hexagonal lanthanum(III) oxide was studied in GGA-PBE (remark: without LO-TO splitting), where its highest Γ-point phonon frequency equals 427 cm-1. In the lab, La2O3 (P-3m1) shows a highest zone-centre phonon of 408 cm⁻¹ (single crystal, Raman spectroscopy).
Within r²SCAN, a sheet of MoSSe (+2% biaxial strain in its plane) (remark: without LO-TO splitting) is found to have a highest Γ-point phonon frequency of 417 cm-1.
Within GFN1-xTB (tight binding), CaF2-type cobalt disilicide (+1.2% biaxial strain in the (001) plane) (remark: without LO-TO splitting) is found to have a highest Γ-point phonon frequency of 331 cm-1.
orthorhombic SnPbSSe (Pmm2) (-2.25% biaxial strain in the (001) plane) was studied in PET-OMat-S (machine-learned potential) (remark: without LO-TO splitting), where its highest Γ-point phonon frequency equals 167 cm-1.
Within SevenNet-0+D3(BJ) (machine-learned potential), monoclinic SbTaBr8 (P2/m) (remark: without LO-TO splitting) is found to have a highest Γ-point phonon frequency of 229 cm-1.
Within GGA-PBE, rhombohedral ZrGeN2 (R-3m) (remark: without LO-TO splitting) is found to have a highest Γ-point phonon frequency of 527 cm-1.
ZrRuN2 (R-3m) was studied in PET-OMat-S (machine-learned potential) (remark: without LO-TO splitting), where its highest Γ-point phonon frequency equals 595 cm-1.
trigonal AlGa2P3 (P3m1) was studied in DFT-LDA (remark: without LO-TO splitting), where its highest Γ-point phonon frequency equals 446 cm-1.
Within MACE-MPA-0 (machine-learned potential), rhombohedral AlCo4Ge3 (R3) (remark: without LO-TO splitting) is found to have a highest Γ-point phonon frequency of 357 cm-1.
Within PET-OMat-S (machine-learned potential), monoclinic Al6In (C2/m) (remark: without LO-TO splitting) is found to have a highest Γ-point phonon frequency of 306 cm-1.
Within optB88-vdW, rhombohedral sodium lutetium sulfide (R-3m) (remark: without LO-TO splitting) is found to have a highest Γ-point phonon frequency of 284 cm-1.
trigonal Al2Ga (P-3m1) was studied in GGA-PBE (remark: without LO-TO splitting), where its highest Γ-point phonon frequency equals 252 cm-1.